Formula, Space group, Case, Theory, Remark, Result, observed
KBa3SbTe2, Cc, (010) surface, r²SCAN+rVV10, -, surface formation energy 0.6 J m-2, -
BeCd3O4, P-43n, -, DFT-r2SCAN, -, computed VBM–CBM gap 0.6 eV, -
Hf4SrBa3O12, Im-3m, neutral missing O atom (V_O), DFT-r2SCAN, -, total magnetic moment difference (cell with one vacancy minus perfect cell) 0.00 μ_B, -
Li8Ba3Sr3Si4N12, P2, -, "PBEsol ΔSCF, scaled to measurement", -, predicted lowest Ce³⁺ 4f → 5d excitation energy 2.27 eV, -
Ag4Ti4C3, R-3m, -, DFT-r2SCAN, -, G 72 GPa; E-modulus 184 GPa, -
Ag2HfSi3O9, P63/m, -, DFT-HSE06, -, volume 13 Å³/atom, -
Y4Pb3F18, P-421c, -, DFT-HSE06, -, computed VBM–CBM gap 6.6 eV, -
FeTaSb7B7F64, Pm, -, r²SCAN+rVV10, -, density 3.86 g cm⁻³; E_compound − E_competing phases 50 meV per atom; E_coh 4.35 eV/atom, -
Ni5V, P2/m, -, DFT-r2SCAN, -, formation energy from the elements 0.0 eV/atom, -
CeThO4, P-3m1, -, DFT-r2SCAN, -, G 72 GPa; E-modulus 189 GPa, -
Al8Hf9B12, P-3m1, "neutral missing Al atom (V_Al), Al-rich growth conditions", DFT-r2SCAN, -, defect formation enthalpy ΔHf 0.5 eV, -
beta-calcium metasilicate, P-1, -, DFT-r2SCAN, -, volume 13 Å³/atom, volume 13.36 Å³/atom (diffraction)
TaSbO4F2, Pnma, -, r²SCAN+rVV10, -, density 5.79 g cm⁻³; E_compound − E_competing phases 28 meV per atom; E_coh 5.56 eV/atom, -
titania, P-1, -, DFT-r2SCAN, -, total magnetic moment per atom 0.0 μB/atom, -
ThTe4, P21/m, -, r²SCAN+rVV10, -, formation energy from the elements -0.9 eV/atom, -
chalcopyrite In0.5Ga0.5Sb, -, -, r²SCAN+rVV10, -, volume 31 Å³/atom, -
AlMgSbTe, P3m1, -, r²SCAN+rVV10, -, formation energy from the elements -0.6 eV/atom, -
Ga4Nd3LaO12, Pm, -, DFT-r2SCAN, -, density 7.44 g cm⁻³; E_compound − E_competing phases 2 meV per atom, -
GaPtMg, F-43m, (110)-oriented surface, DFT-r2SCAN, -, work function Φ 4.0 eV, -
RhVO4, Cmcm, (221) surface, DFT-r2SCAN, -, surface formation energy 1.4 J m-2, -
sodium tetraiodoaluminate, Pnma, -, DFT-HSE06, -, computed VBM–CBM gap 4.5 eV, -
titanium disilicide, I41/amd, (116)-oriented surface, DFT-r2SCAN, -, r2SCAN molecular adsorption energy of H2 -0.45 eV, -
Re4CN, P-6m2, rich: N, DFT-r2SCAN, -, surface formation energy of the most favourable termination of the easiest face at the N-rich extreme 1.46 J m-2, -
TiGeF6, P213, (210)-oriented surface, DFT-r2SCAN, perhaps lowered by a distortion, surface formation energy 0.2 J m-2, -
YNdB2N4, P1, -, DFT-r2SCAN, 4f levels left out, computed VBM–CBM gap 2.6 eV, -
Ge5O8(OH)4, P-1, -, r²SCAN+rVV10, -, computed VBM–CBM gap 2.9 eV, -
InKS2, I4/mcm, -, HSE06+D3, -, computed VBM–CBM gap 3.4 eV, -
Cd2Ca5Sr2Se3S6, P-3m1, -, r²SCAN+rVV10, -, total magnetic moment per atom 0.0 μB/atom, -
La3O7, C2/m, -, DFT-r2SCAN, -, G 33 GPa; E-modulus 82 GPa, -
Zn7Hg7GdLiSe8S8, Cm, -, r²SCAN+rVV10, -, density 6.42 g cm⁻³; E_compound − E_competing phases 117 meV per atom; E_coh 2.83 eV/atom, -
TiSi8N12, P21/m, -, DFT-r2SCAN, -, G 101 GPa; E-modulus 264 GPa, -
TiNb4Si2Sb, I4/mcm, -, DFT-r2SCAN, -, bulk elastic modulus 182 GPa, -